PBEsol predicts that cubic silicon nitride has a ΔH_f of -1.18 eV per atom. Experimentally, it has a formation enthalpy of -776 kJ/mol (powder, oxide melt drop solution calorimetry).
PBEsol predicts that InGa2PAs2 (I-4m2) has a ΔH_f of -0.27 eV per atom.
AM05 predicts that W2NbC3 (Immm) (remark: doubtful: it includes the strain energy of another functional's geometry) has a ΔH_f of -0.08 eV per atom.
PET-OMat-S (machine-learned potential) predicts that Na2Co3P2Cl2 (No. 15) has a ΔH_f of -0.47 eV per atom.
PBE gives MgCd2S2Se (No. 156) a ΔH_f of -0.85 eV per atom.
PET-OMat-S (machine-learned potential) predicts that TaAl5 (No. 167) has a ΔH_f of -0.18 eV per atom.
revPBE predicts that Cd5ZnS3Se3 (No. 156) has a ΔH_f of -0.67 eV per atom.
SevenNet-l3i5 (machine-learned potential) predicts that BaSnTi2O6 (No. 123) has a ΔH_f of -2.63 eV per atom.
LDA gives YNi2Al3 (No. 191) (remark: doubtful: it includes the strain energy of another functional's geometry) a ΔH_f of -0.69 eV per atom.
PBE+D3(BJ) predicts that ReSeTe (No. 187) has a ΔH_f of 0.07 eV per atom.
PBE+U gives RbYCrO4 (No. 129) a ΔH_f of -2.67 eV per atom.
WC predicts that rock-salt LaS (Fm-3m) has a ΔH_f of -2.24 eV per atom. Experimentally, LaS (Fm-3m) has a formation enthalpy of -455 kJ/mol (298 K, thermochemical tables).
PBE predicts that PbSnPCl (No. 160) (remark: doubtful: it includes the strain energy of another functional's geometry) has a ΔH_f of -0.39 eV per atom.
PBE gives Co3Ni2Ag (No. 164) a ΔH_f of 0.16 eV per atom.
PBE+U predicts that Na2AgCoO3 (No. 2) has a ΔH_f of -1.24 eV per atom.
PBE gives Cs3AuTe (No. 194) (remark: doubtful: it includes the strain energy of another functional's geometry) a ΔH_f of -0.54 eV per atom.